When Sc (P63/mmc) at ambient pressure is measured, the volume is 24.97 Å³/atom (diffraction).
Q: What does LDA give for hcp Sc in P63/mmc (at 2 GPa)?
A: The volume is 21.9 Å^3/atom.